{"formula": "matlockite-type barium chloride fluoride", "sg": "P4/nmm", "xc": "HSEsol", "cell length a [Å]": 4.346, "lattice parameter c [Å]": 7.157, "expt.": "a = 4.416, c = 7.248 Å (diffraction)"}
{"formula": "Tl2Hg3Te4", "sg": "C2/c", "xc": "rev-vdW-DF2", "cell length a [Å]": 12.787, "unit-cell edge length b [Å]": 7.510, "lattice parameter c [Å]": 13.860, "β [°]": 118.02}
{"formula": "cubic Laves phase TmPt2", "xc": "HSE06", "cell length a [Å]": 7.583, "expt.": "a = 7.556 Å (diffraction)"}
{"formula": "Hf3Ge2", "sg": "P4/mbm", "xc": "r²SCAN", "cell length a [Å]": 7.110, "lattice parameter c [Å]": 3.696, "expt.": "a = 7.06, c = 3.72 Å (U3Si2 type)"}
{"formula": "Ni2B (dinickel boride)", "sg": "I4/mcm", "xc": "revPBE+D3", "cell length a [Å]": 4.912, "lattice parameter c [Å]": 4.184, "expt.": "a = 4.991, c = 4.247 Å (XRD)"}
{"formula": "monoclinic zinc tungstate", "xc": "LAK", "cell length a [Å]": 4.709, "unit-cell edge length b [Å]": 5.794, "lattice parameter c [Å]": 4.940, "β [°]": 90.74, "expt.": "a = 4.689 Å (single crystal, 293 K, single-crystal X-ray diffraction, on the paper's own axes)"}
{"formula": "B2 cesium auride", "xc": "RPBE", "cell length a [Å]": 4.618, "expt.": "a = 4.258 Å (293 K, diffraction)"}
{"formula": "ZrS3 (zirconium trisulfide)", "sg": "P2_1/m", "xc": "PBE+D3", "cell length a [Å]": 5.085, "unit-cell edge length b [Å]": 3.609, "lattice parameter c [Å]": 8.899, "β [°]": 97.04, "expt.": "a = 5.12, b = 3.62, c = 8.98 Å (powder X-ray diffraction, on the paper's own axes)"}
{"formula": "Zn2MoO4(SeO3)", "sg": "P2_1", "xc": "MS2", "cell length a [Å]": 5.130, "unit-cell edge length b [Å]": 8.354, "lattice parameter c [Å]": 7.223, "β [°]": 98.56}
{"formula": "CdCl2-type manganese chloride", "xc": "PBEsol", "cell length a [Å]": 3.613, "lattice parameter c [Å]": 18.751, "expt.": "a = 3.69, c = 17.52 Å (scacchite, X-ray powder diffraction)"}
{"formula": "Fe3Al2Si3O12", "sg": "Ia-3d", "xc": "rev-vdW-DF2", "cell length a [Å]": 11.554, "expt.": "a = 11.522 Å (almandine (garnet))"}
{"formula": "InBr (indium(I) bromide)", "sg": "Cmcm", "xc": "BLYP", "remark": "it relaxed far from the starting structure", "cell length a [Å]": 4.855, "unit-cell edge length b [Å]": 23.321, "lattice parameter c [Å]": 4.857, "expt.": "a = 4.46, b = 12.39, c = 4.73 Å (diffraction, on the paper's own axes)"}
{"formula": "NbCo3", "sg": "P63mc", "xc": "HSEsol", "cell length a [Å]": 4.805, "lattice parameter c [Å]": 15.240}
{"formula": "SnF4", "sg": "I4/mmm", "xc": "revPBE", "remark": "it relaxed far from the starting structure", "cell length a [Å]": 4.200, "lattice parameter c [Å]": 11.905, "expt.": "a = 4.048, c = 7.93 Å (SnF4 type)"}
{"formula": "senarmontite (antimony(III) oxide)", "xc": "vdW-DF3-opt2", "cell length a [Å]": 11.134, "expt.": "a = 11.152 Å (senarmontite, cubic, 299 K)"}
{"formula": "MnNi", "sg": "P4/mmm", "xc": "revPBE+D3", "cell length a [Å]": 2.516, "lattice parameter c [Å]": 3.549, "expt.": "a = 2.61, c = 3.49 Å (diffraction)"}